As measured, LiI (Fm-3m) has a static permittivity of 16.85. When zinc-blende LiI is calculated with PBEsol, the static dielectric constant is 5.0.
In the lab, ScCl3 (R-3) shows a volume of 26.11 Å³/atom (293 K, diffraction). We ran MS2 on ScCl3 [Pm-3m] and found that its volume is 30.7 Å³ per atom.